Computed values

Crystal  Symmetry  System  Theory  Remark  Work function [eV]  experiment
monoclinic ZrHfSe2Te2  P2/m  2D slab, 1 layer  DFT (r2SCAN)  -  5.00  -
Ta3Ge4Si2  C222  (001) surface, 13.3 Å film  DFT (PBEsol)  -  4.39  -
C14 Laves phase Au2K  -  (10-10) face, 5.0 Å film  PW91  -  3.22  -
vulcanite (CuTe)  Pmmn  sheet, 1 layer  vdW-DF-cx  -  4.41  -
LuB2 (lutetium diboride)  -  thin (11-20)-oriented layer, about 10 Å thick, with Zr for the outermost Lu  DFT (r2SCAN)  -  3.87  -
trigonal In6PSb5  P-3m1  (10-10) face, 3.7 Å film  DFT (PBE)  -  4.29  -
trigonal VSe2 (vanadium diselenide)  P-3m1  2D slab, 2 layers  PBE+D3(BJ)  not the ground state  4.99  VSe2 (P-3m1): work function = 5 eV (film, 1 layer, 300 K, synchrotron photoemission)
trigonal CuAl2  P-3m1  (10-10) face, 7.4 Å film  DFT (r2SCAN)  doubtful  4.16  -
trigonal NbTaCN  P3m1  (11-20) face, 9.0 Å film  DFT (PBEsol)  -  4.25  -
As2Te3 (arsenic telluride)  -  selenium incorporated on the arsenic sublattice (6-fold site) in a sheet, 1 in 12  DFT (PBEsol)  -  4.14  -
tetragonal Al4Ba  I4/mmm  (100) face, 13.6 Å film  DFT (PBEsol)  -  3.50  -
BPC2  -  thin (110)-oriented layer, about 11 Å thick ({112} on the underlying tetragonal axes), with Al for the outermost B  DFT-LDA  -  4.65  -
TiSTe  -  2D slab, under +3% of biaxial strain in its plane  r2SCAN+D3(BJ)-ATM  doubtful  4.97  -
CuAl  -  thin (10-10)-oriented layer, about 7 Å thick ({211} on the underlying cubic axes), with Ni for the outermost Cu  DFT (PBEsol)  -  4.37  -
AgAuCuSn  P3m1  (11-20) surface, 8.4 Å film  DFT (PBEsol)  -  4.54  -
RuAl2  I4/mmm  (100) surface, 12.5 Å film  RPBE  -  3.91  -